Simulation summary

Cr$_{3}$RbO$_{8}$ (space group C2/m) | DFT-r2SCAN | volumetric mass density: 3.28 g/cm^3 | energy of cohesion: 4.89 eV/atom
GaHgCl$_{4}$ (space group C2/m) | rev-vdW-DF2 | calculated E$_{gap}$: 2.68 eV
Ni$_{5}$Mn$_{4}$Mg (space group Cmmm) | r2SCAN+rVV10 | highest magnetic moment on any atom: 3.55 μ_B | magnetisation μ$_{0M}$: 0.06 T | magnitude of the spin polarisation P at the Fermi energy: 51 % | magnetic energy difference ΔE = E$_{other}$ − E$_{FM}$ (lowest-energy other order): -198 meV per magnetic atom
SbSeOF7 (space group P1) | r2SCAN+D4 | volumetric mass density: 3.84 g/cm^3 | E$_{hull}$ (compound itself excluded from the hull): -31 meV/atom
Ti$_{5}$Au$_{4}$N$_{4}$ (space group R$\bar{3}$m) | DFT-r2SCAN | volume per atom: 12.6 Å³ per atom
NpAgKS$_{3}$ (space group Cmcm) | DFT-r2SCAN | highest magnetic moment on any atom: 3.00 μ_B | magnetisation μ$_{0M}$: 0.23 T | magnetic energy difference ΔE = E$_{other}$ − E$_{FM}$ (lowest-energy other order): 0.0 meV per magnetic atom
CoNaF$_{4}$ (space group Fdd2) | r2SCAN+U | volumetric mass density: 3.58 g/cm^3
Au$_{2}$Cu$_{4}$O$_{7}$ (space group C2) | DFT-r2SCAN | volume per atom: 12.3 Å³ per atom
ReTaBa$_{2}$O$_{6}$ (space group Fm$\bar{3}$m) | DFT-r2SCAN | ΔH$_{f}$: -2.77 eV/atom
Ag$_{3}$SCl (space group Pm$\bar{3}$m) | DFT-HSE06 | calculated E$_{gap}$: 2.35 eV
Mn$_{3}$Mg$_{2}$Si$_{5}$N$_{10}$ (space group P1) | DFT-r2SCAN (remark: the magnetic order is undecided) | total magnetic moment per atom: 0.25 Bohr magnetons per atom
Rb2PdI4 (space group P4/mmm) | r2SCAN+rVV10 | total magnetic moment per atom: 0.00 Bohr magnetons per atom
UO$_{3}$ (space group P2/m) | DFT-r2SCAN | bulk modulus: 49 GPa
MnPbCs$_{2}$F$_{6}$ (space group Fm$\bar{3}$m) | r2SCANh | ΔH$_{f}$: -2.90 eV/atom
γ-LiFeO2 (space group I41/amd) | G₀W₀@HSE06 | minimum direct quasiparticle gap within a single spin channel (G_0W_0, HSE06 starting point): 4.35 eV | splitting between majority- and minority-spin conduction band edges in HSE06-based G0W0: 0.00 eV | bandgap from single-shot GW on top of HSE06: 4.23 eV | VBM spin splitting (G0W0, HSE06 starting point): 0.00 eV
GdBrCl (space group P6$_{3}$mc) | r2SCAN+rVV10 | highest magnetic moment on any atom: 7.30 μ_B | magnetisation μ$_{0M}$: 0.00 T | magnetic energy difference ΔE = E$_{other}$ − E$_{FM}$ (lowest-energy other order): -1 meV per magnetic atom
NbMnPb$_{2}$O$_{6}$ (space group P1) | r2SCAN+U+rVV10 | volumetric mass density: 8.59 g/cm^3 | E$_{hull}$ (compound itself excluded from the hull): 20 meV/atom
LaKTe$_{2}$ (space group R$\bar{3}$m) | DFT-r2SCAN | volume per atom: 39.3 Å³ per atom [experiment: volume = 38.36 Å³/atom (diffraction)]
Ag4VO4Cl (space group I-4) | r2SCAN+rVV10 | volume per atom: 16.0 Å³ per atom
Hg$_{3}$Tl$_{2}$Se$_{4}$ (space group C2/c), compare: mixture | LDA against the same mixture | energy above the competing phase assemblage in the local-density approximation: -12 meV/atom
Fe$_{2}$HgOF$_{5}$ (space group I$\bar{4}$m2) | r2SCAN+U | highest magnetic moment on any atom: 3.99 μ_B | magnetisation μ$_{0M}$: 0.00 T | magnetic energy difference ΔE = E$_{other}$ − E$_{FM}$ (lowest-energy other order): -115.5 meV per magnetic atom
KMnF4 (space group Fdd2) | DFT-r2SCAN | total magnetic moment per atom: 0.67 Bohr magnetons per atom
V$_{2}$MnO$_{4}$ (space group I4$_{1}$/a) | r2SCAN+U | ΔH$_{f}$: -2.42 eV/atom
K4ZnP2 (space group R-3m, no. 166) | DFT-r2SCAN | volumetric mass density: 1.99 g/cm^3 | E$_{hull}$ (compound itself excluded from the hull): -76 meV/atom | energy of cohesion: 2.20 eV/atom
NaOH (space group Pna2$_{1}$) | DFT-PBE | volumetric mass density: 1.88 g/cm^3 | E$_{hull}$ (compound itself excluded from the hull): 2 meV/atom | energy of cohesion: 3.48 eV/atom [experiment: NaOH (Cmcm): density = 2.03 g/cm³, cohesive energy = 999.75 kJ/mol (298 K)]
ThSi2-type BaGe$_{2}$ | DFT-r2SCAN | volume per atom: 28.2 Å³ per atom [experiment: volume = 27.76 Å³/atom (diffraction)]
Mn5H2F8 (space group I41md), neutral H vacancy, H-rich | r2SCAN+U | defect formation energy: 1.16 eV
Sn$_{2}$ZnSm (space group P4/nmm) | DFT-r2SCAN | volume per atom: 24.0 Å³ per atom
Ni$_{15}$O$_{16}$ (space group Cmmm) | r2SCAN+U | highest magnetic moment on any atom: 1.69 μ_B | magnetisation μ$_{0M}$: 0.16 T | magnitude of the spin polarisation P at the Fermi energy: 100 % | magnetic energy difference ΔE = E$_{other}$ − E$_{FM}$ (lowest-energy other order): -68 meV per magnetic atom
RbBiF6 (space group Fm-3m) | DFT-HSE06 | calculated E$_{gap}$: 5.68 eV
Al$_{3}$Ni$_{2}$Sc$_{3}$ (space group P$\bar{6}$2m) | DFT-PBE | volumetric mass density: 4.00 g/cm^3 | E$_{hull}$ (compound itself excluded from the hull): 71 meV/atom | energy of cohesion: 4.55 eV/atom | electronic DOS g(E$_{F}$): 0.67 per eV per atom
Sr$_{2}$GeTcO$_{6}$ (space group Fm$\bar{3}$m) | DFT-r2SCAN | ΔH$_{f}$: -2.41 eV/atom